| Crystal | Symmetry | Case | Theory | Remark | Atomic volume [A^3/atom] | observed |
|---|---|---|---|---|---|---|
| MoGeO4 | P-421m | - | PBEsol | doubtful | 10.4 | - |
| C4H5BrClN3 | P-1, #2 | pressure: 1 GPa | rVV10 | - | 11.2 | C4H5BrClN3 (P-1) at ambient pressure: volume 11.97 Å³/atom (158 K, diffraction) |
| La5Y3Sb8 | R-3m | +0.75% biaxial strain in the (0001) plane | PET-OMAD-S (machine-learned potential) | - | 32.1 | - |
| Bi2SrS4 | R3m, #160 | ordered, space group R3m, 20% unlike pairs | rev-vdW-DF2 | - | 26.1 | - |
| C18H16N4O2 | P-1, #2 | pressure: 4 GPa | MACE-MPA-0+D3(BJ) (machine-learned potential) | doubtful: it relaxed to a cell whose proportions differ from the given one's by over 8% | 8.1 | C18H16N4O2 (P-1) at ambient pressure: volume 9.82 Å³/atom (293 K, diffraction) |
| Ga3B3As4Bi2 | P3m1, #156 | +4.5% [11-20] uniaxial strain | PBEsol | - | 21.0 | - |
| COSe | R3m, #160 | - | SevenNet-l3i5+D3(BJ) (machine-learned potential) | - | 26.5 | - |
| Ag3GeS4 | Pmn21, #31 | - | PBEsol | - | 21.5 | - |
| YMgAl4 | F-43m | - | MACE-MPA-0 (machine-learned potential) | - | 19.6 | - |
| Ni5Co4Cu3 | Pmm2, #25 | pressure: 15 GPa | SevenNet-0 (machine-learned potential) | - | 10.4 | - |
| Cr3Mo3Si2 | R-3 | - | OFR2 | - | 12.8 | - |
| Cu3Ag5 | I4mm, #107 | -1% [100] uniaxial strain | PET-OMAD-S (machine-learned potential) | - | 14.7 | - |
| InNb2 | I4/mmm, #139 | - | PET-OMAD-S (machine-learned potential) | - | 18.9 | - |
| Sc2MgSe4 | P-42m, #111 | - | MS-B86bl | - | 30.7 | - |
| IrLa6O12 | R-3, #148 | biaxially strained by +3% in the (0001) plane | LDA | - | 15.8 | - |
| In4N3P | Cm | - | PBEsol | - | 17.7 | - |
| Ni3Fe2V | P4/mmm, #123 | biaxially strained by +2.4% in the (001) plane | PBEsol | - | 11.2 | - |
| Rb2ZnCl2Br2 | I4/mmm | - | r2SCAN | - | 30.2 | - |
| Ni2RuCdC | P4/mmm, #123 | - | r2SCAN | - | 12.0 | - |
| CuPtW2Nb4 | R-3m, #166 | - | SevenNet-0 (machine-learned potential) | - | 16.7 | - |
| CaPdAu | Imma | - | SevenNet-0 (machine-learned potential) | - | 20.5 | - |
| Ru3Nb | I4/mmm, #139 | -2.4% [001] uniaxial strain | LDA | - | 14.1 | - |
| Ru2V3 | P4/mmm, #123 | biaxially strained by -1% in the (110) plane | PBEsol | - | 12.9 | - |
| Al3Ir4Fe | P4/mmm, #123 | - | PBEsol | - | 13.3 | - |
| AgCuBa2Sb2 | P-6m2, #187 | -2% [11-20] uniaxial strain | N12 | - | 29.2 | - |
| Ta5Se4 | I4/m, #87 | - | r²SCAN+D3(BJ) | - | 18.2 | - |
| ZnCd7SeTe7 | R3m, #160 | biaxially strained by +1% in the (0001) plane | r2SCAN | - | 34.0 | - |
| OsCrNb4B4 | P4/m, #83 | - | PET-OMat-S (machine-learned potential) | - | 11.8 | - |
| CdHf4C2As | P-6m2, #187 | - | PBEsol | - | 16.3 | - |
| BaZnO2 | P3121 | -0.8% biaxial strain in the (10-10) plane | PBEsol | - | 16.4 | unstrained BaZnO2 (P3121): volume 16.84 Å³/atom (diffraction) |
| TaGaO4 | Cmmm, #65 | - | HSE06 | - | 10.9 | - |
| C4H5N3O2 | P1 | - | HSE06+D3 | - | 9.6 | volume 9.69 Å³/atom (105 K, diffraction) |